Simulation summary

- Ti$_3$CdC$_2$ MAX phase: DFT-r2SCAN formation energy -0.8 eV per atom
- ZnGeTeO$_6$ in P312: DFT-HSE06 formation energy -1.3 eV per atom
- SrPm$_4$S$_5$ in R-3m: DFT-r2SCAN formation energy -2.3 eV per atom
- MgSb2O6 in P-31m: DFT-r2SCAN formation energy -1.9 eV per atom [experiment: MgSb2O6 (P42/mnm): formation enthalpy = -1733 kJ/mol (at 298 K, from the Gibbs energy and entropy)]
- Ta$_3$Nb$_8$SbO$_{28}$F$_4$ in Cmmm: DFT-HSE06 formation energy -2.7 eV per atom
- Ca$_3$Pt$_2$Bi$_3$ in Cmcm: r2SCAN+rVV10 formation energy -0.8 eV per atom
- PbMgCdO$_4$ in P4$_1$22: r2SCAN+rVV10 formation energy -1.7 eV per atom
- CaCu$_{32}$Hg$_{15}$O$_{64}$ in I-4: r2SCAN+U formation energy -0.6 eV per atom
- Y$_2$AuSn in Amm2: DFT-r2SCAN formation energy -0.9 eV per atom
- Zn$_2$SnGeP$_4$ in I-4: r2SCAN+rVV10 formation energy -0.3 eV per atom
- Ag$_7$CoCr$_8$Zr$_8$S$_{32}$ in Fmm2: DFT-r2SCAN formation energy -1.2 eV per atom
- Ta5NbC4 in C2/m: DFT-PBEsol formation energy -0.6 eV per atom
- La$_2$CuInSe$_5$ in Pnma: DFT-HSE06 formation energy -1.5 eV per atom
- quaternary Heusler MnFeCoGe: DFT-r2SCAN formation energy -0.1 eV per atom
- silver sulfide in Cmcm: DFT-r2SCAN formation energy -0.1 eV per atom [experiment: Ag2S (P21/c): formation enthalpy = -7.6 kcal/mol, or -0.11 eV/atom (298 K)]
- Gd2PdGe2 in C2/m: DFT-r2SCAN formation energy -1.0 eV per atom
- ZrOTe in P4/nmm: r2SCAN+rVV10 formation energy -2.4 eV per atom
- Hf2VTe2 in I4/mmm, no spin: r2SCAN+rVV10 formation energy -0.6 eV per atom
- manganese gallium nitride in Pm-3m: DFT-r2SCAN formation energy -0.4 eV per atom
- HoCuTeS in P3m1: r2SCAN+rVV10 formation energy -1.3 eV per atom
- In$_{12}$V$_3$WO$_{28}$ in Imm2: DFT-r2SCAN formation energy -2.0 eV per atom
- SrBiO3 in P21/c: r2SCAN+rVV10 formation energy -2.1 eV per atom
- Nb$_5$Ge in Cmmm: DFT (LDA) formation energy -0.2 eV per atom
- Ga24HfGe5O48 in P2/m: r2SCANh formation energy -2.1 eV per atom
- Y$_2$MnSbO$_7$ in C2/m: DFT-r2SCAN formation energy -2.8 eV per atom
- Na$_2$PdP$_2$O$_7$ in C2/c: r2SCAN+rVV10 formation energy -2.2 eV per atom
- CdGa$_4$Sb$_4$Se in Imm2: HSE06+D3 formation energy -0.3 eV per atom
- Sr$_2$OTe in P4/nmm: DFT-r2SCAN formation energy -2.3 eV per atom
- Sr3N2 in Ia-3: DFT-r2SCAN formation energy -0.7 eV per atom [experiment: Sr3N2 (phase not stated): formation enthalpy = -93.5 kcal/mol (298 K)]
- La$_2$Pd$_4$Al$_3$ in Cmce: DFT-r2SCAN formation energy -0.9 eV per atom
- ZrMoO$_4$ in I4$_1$/amd: HSEsol formation energy -2.8 eV per atom
- NaSn$_2$ in C2/m: DFT-r2SCAN formation energy -0.2 eV per atom [experiment: formation enthalpy = -62.75 kJ/mol (298 K, acid solution calorimetry)]